Compound & Symmetry & Case & Functional & Remark & Result & experimental value \\
\hline
rhombohedral Nb7Ni6(01-12) & R-3m & no spin & GGA-PBEsol & - & work function 4.43 eV & - \\
tetragonal Mo2Si & I4/mcm & - & GGA-PBEsol & - & mean atomic volume 14.2 Å³/atom & - \\
GaSbO2 & P63/mmc & (10-10) surface & RPBE & - & RPBE-calculated oxygen adsorption energy ΔE_O* 0.81 eV; RPBE-calculated chlorine adsorption energy ΔE_Cl* -0.63 eV; ΔE_O* − ΔE_Cl* (RPBE) 1.43 eV & - \\
monoclinic CuIn5Te8 & C2 & - & r2SCAN+rVV10 & - & mean atomic volume 34.1 Å³/atom & - \\
zircon (ZrSiO4) & - & V_O^{×}, O-rich & r²SCAN & - & energy of formation 6.08 eV & - \\
cubic zirconium(IV) telluride (ZrTe2) & Fd-3m & - & r²SCAN & - & formation energy from the elements -1.05 eV atom⁻¹ & ZrTe2 (P-3m1): formation enthalpy -294.1 kJ/mol (powder, 298.15 K, fluorine combustion calorimetry) \\
tetragonal CdGe2P4Zn & I-4 & - & r²SCAN & - & formation energy from the elements -0.22 eV atom⁻¹ & - \\
orthorhombic Ho3Te2(001) & Pnma & - & r²SCAN & - & work function 3.15 eV & - \\
tetragonal ordered Mg0.2Cd0.8O & I4/m & - & r²SCAN & - & formation energy from the elements -1.55 eV atom⁻¹ & - \\
tetragonal Bi2NaSr & P4/mmm & V_Bi^{×} & r2SCAN+rVV10 & - & change in net magnetic moment per vacancy 0.00 Bohr magnetons & - \\
tetragonal PbPd7Sb16Sm8 & I-4m2 & - & r²SCAN & 4f moments left out & magnetic moment per atom 0.00 Bohr magnetons per atom & - \\
beta-silver vanadium trioxide & Cm & Ir_V & the study of a defect (r2SCAN, against HSE06's band edges) & - & defect formation energy at mid-gap under the most favorable growth conditions 1.86 eV & - \\